Computed values

- Na2NiO2 in R-3m: DFT (PBEsol) (remark: without LO-TO splitting) highest zone-center phonon 440 cm⁻¹
- Cu2AuPSe4 in #121, in the AgCu2PSe4 lattice: DFT (PBEsol) (remark: without LO-TO splitting) highest zone-center phonon 343 cm⁻¹
- InZnAgS3 in #8: DFT (PBEsol) (remark: without LO-TO splitting) highest zone-center phonon 344 cm⁻¹
- YAlO3 in R-3c, +2.4% biaxial strain in the (0001) plane: DFT (r2SCAN) (remark: without LO-TO splitting) highest zone-center phonon 738 cm⁻¹
- ilmenite-type MgGeO3 in #148, uniaxial strain ∥ [0001]: +0.5%: DFT (r2SCAN) (remark: without LO-TO splitting) highest zone-center phonon 710 cm⁻¹; vs observed: unstrained MgGeO3 (R-3): highest zone-centre phonon 722 cm⁻¹ (powder, Raman and infrared spectroscopy)
- AlNiSb in #216: SevenNet-l3i5 (machine-learned potential) (remark: without LO-TO splitting) highest zone-center phonon 231 cm⁻¹
- TaRb2FrO4 in #121, +2% (001) biaxial strain, out-of-plane dimension fixed: DFT (r2SCAN) (remark: without LO-TO splitting) highest zone-center phonon 823 cm⁻¹
- WIr in P4/mmm: PET-OMAD-S (machine-learned potential) (remark: without LO-TO splitting) highest zone-center phonon 162 cm⁻¹
- TiLi2F6 in #162: SevenNet-0 (machine-learned potential) (remark: without LO-TO splitting) highest zone-center phonon 562 cm⁻¹
- CdMg2O3 in #164, at p = 6 GPa: DFT (r2SCAN) (remark: without LO-TO splitting) highest zone-center phonon 628 cm⁻¹
- AgAlO2 in P63/mmc, +2.25% uniaxial strain along [1-100]: DFT (PBEsol) (remark: without LO-TO splitting) highest zone-center phonon 773 cm⁻¹; vs observed: unstrained AgAlO2 (3-layer polytype, R-3m): highest zone-centre phonon 711 cm⁻¹ (powder, Raman)
- Cu2Mg2Ba in #139: DFT (r2SCAN) (remark: without LO-TO splitting) highest zone-center phonon 244 cm⁻¹